Computed values

r²SCAN gives Mg₃CdHf₄Co₆ (Pm, #6) a volume of 16 Å³/atom.
PET-OMAD-S (machine-learned potential) predicts that In₂Ga₅PAs₆ (R3m, #160) has a volume of 24 Å³/atom.
BEEF-vdW predicts that CaCuZnGe₂ (I4̄m2, #119) has a volume of 19 Å³/atom.
PET-OMat-S (machine-learned potential) gives FePt₅ (C2/m, #12) (biaxially strained by -1% in the (100) plane) a volume of 15 Å³/atom.
MACE-MPA-0 (machine-learned potential) gives TiMoMn₄ (F4̄3m, #216) (biaxially strained by +1.6% in the (001) plane) a volume of 13 Å³/atom.
r²SCAN predicts that Nb₃Au₂ (I4/mmm, #139) (biaxially strained by -0.5% in the (001) plane) has a volume of 18 Å³/atom. In the lab, unstrained Nb3Au2 (I4/mmm) shows a volume of 17.34 Å³/atom (diffraction).
SevenNet-l3i5 (machine-learned potential) gives PtRhNiAl₃ (P4mm, #99) (+1.2% axial strain in the [110] direction) a volume of 14 Å³/atom.
GGA-PBEsol gives MgAg2TeSe4 (P2/m) a volume of 22 Å³/atom.
GGA-PBEsol gives Al₃BP₄ (R3m, #160) a volume of 18 Å³/atom.
PET-OMat-S (machine-learned potential) gives corundum-type Ti₂O₃ (R3̄c, #167) a volume of 11 Å³/atom. In experiments on it, the volume is 10.53 Å³/atom (diffraction).
PET-OMat-S (machine-learned potential) gives YbScRh₂Te₂ (P4̄m2, #115) (biaxially strained by +1% in the (001) plane) a volume of 22 Å³/atom.
r²SCAN gives Ca2RuPtO6 (C2/m) a volume of 11 Å³/atom.